{"compound": "moncheite (PtTe2)", "system": "3 GPa", "experiment": "PtTe2 (P-3m1) at ambient pressure: volume = 24.43 Å³/atom (diffraction)", "method": "r²SCAN+rVV10", "volume [Å3/atom]": 23.8}
{"compound": "ordered Mg1.5Cd1.5Sb2", "space_group": "P-42m, tetragonal", "method": "DFT (PBE)", "volume [Å3/atom]": 31.2}
{"compound": "PbPd3S4", "space_group": "Pmmm, orthorhombic", "method": "DFT (PBE)", "volume [Å3/atom]": 22.3}
{"compound": "NaSn2As2", "space_group": "R-3m, rhombohedral", "system": "+1.2% uniaxial strain parallel to [1-100]", "experiment": "unstrained NaSn2As2 (R-3m): volume = 25.55 Å³/atom (diffraction)", "method": "DFT (PBEsol)", "volume [Å3/atom]": 25.5}
{"compound": "AgBiSbCl", "space_group": "R3m, rhombohedral", "system": "1 GPa", "method": "DFT-LDA", "volume [Å3/atom]": 30.5}
{"compound": "SnSi2", "space_group": "Fm-3m, cubic", "method": "GFN1-xTB (tight binding)", "volume [Å3/atom]": 21.8}
{"compound": "SrTiSi2", "space_group": "Pmc2_1, orthorhombic", "system": "2 GPa", "method": "PET-OMAD-S (machine-learned potential)", "volume [Å3/atom]": 20.9}
{"compound": "CoNiGeSi", "space_group": "Pmm2", "system": "-2% biaxial strain in the (100) plane", "method": "rev-vdW-DF2", "remark": "doubtful: it relaxed to a cell whose proportions differ from the given one's by over 8%", "volume [Å3/atom]": 12.2}
{"compound": "TiGe", "space_group": "F-43m, cubic", "method": "DFT (PBEsol)", "volume [Å3/atom]": 23.9}
{"compound": "WSO6", "space_group": "I4/mmm, tetragonal", "system": "7.5 GPa", "method": "DFT (PBEsol)", "volume [Å3/atom]": 10.6}
{"compound": "La", "space_group": "Im-3m, cubic", "system": "1 GPa", "experiment": "La (Fm-3m) at ambient pressure: volume = 37.13 Å³/atom (diffraction)", "method": "DFT (PBEsol)", "volume [Å3/atom]": 33.9}
{"compound": "RhCuAl4", "space_group": "Cmmm, orthorhombic", "system": "5 GPa", "method": "DFT (PBE)", "volume [Å3/atom]": 16.1}
{"compound": "Zn3S2Se", "space_group": "P3m1", "method": "Stillinger-Weber (force field)", "volume [Å3/atom]": 20.9}
{"compound": "alpha-LiAlO2", "system": "6 GPa", "experiment": "LiAlO2 (P41212) at ambient pressure: volume = 10.43 Å³/atom (345 K, diffraction)", "method": "rigid-ion Morse (force field)", "volume [Å3/atom]": 7.7}
{"compound": "ordered Sb2S1.5Te1.5", "space_group": "C2/m, monoclinic", "method": "PBE+D3(BJ)", "volume [Å3/atom]": 28.2}
{"compound": "CuCr4AlTe8", "space_group": "F-43m", "system": "-2.4% uniaxial strain along [110]", "method": "DFT (PBE)", "volume [Å3/atom]": 26.1}
{"compound": "AlB5N5P", "space_group": "P3m1", "system": "at 8 GPa", "method": "PET-OMAD-S+D3(BJ) (machine-learned potential)", "volume [Å3/atom]": 7.9}
{"compound": "ZrCoAs", "space_group": "P-42m", "method": "r2SCAN meta-GGA", "volume [Å3/atom]": 17.0}
{"compound": "Na2CO3", "space_group": "C2/m, monoclinic", "system": "+2% uniaxial strain parallel to [001]", "experiment": "unstrained Na2CO3 (C2/m): volume = 11.56 Å³/atom (295 K, diffraction)", "method": "PBE+D3", "volume [Å3/atom]": 11.7}
{"compound": "Ti3SeS2", "space_group": "Cm, monoclinic", "system": "-0.8% uniaxial strain parallel to [100]", "method": "DFT (PBEsol)", "volume [Å3/atom]": 15.0}
{"compound": "K5LiSe3", "space_group": "P-62m, hexagonal", "method": "revPBE+D3(BJ)", "volume [Å3/atom]": 33.5}
{"compound": "ordered Cd0.5Zn0.5Se", "space_group": "P-4m2, tetragonal", "system": "(001) biaxial strain, ε = +2%", "method": "DFT (PBEsol)", "volume [Å3/atom]": 25.4}
{"compound": "NdNiO3", "space_group": "Pm-3m", "system": "at 3 GPa", "experiment": "NdNiO3 (Pnma) at ambient pressure: volume = 11.03 Å³/atom (diffraction)", "method": "DFT (PBEsol)", "volume [Å3/atom]": 10.3}
{"compound": "ZrHfSiO6", "space_group": "P222_1, orthorhombic", "system": "ordering with P2221 symmetry, 100% of pairs unlike", "method": "DFT (PBEsol)", "volume [Å3/atom]": 20.7}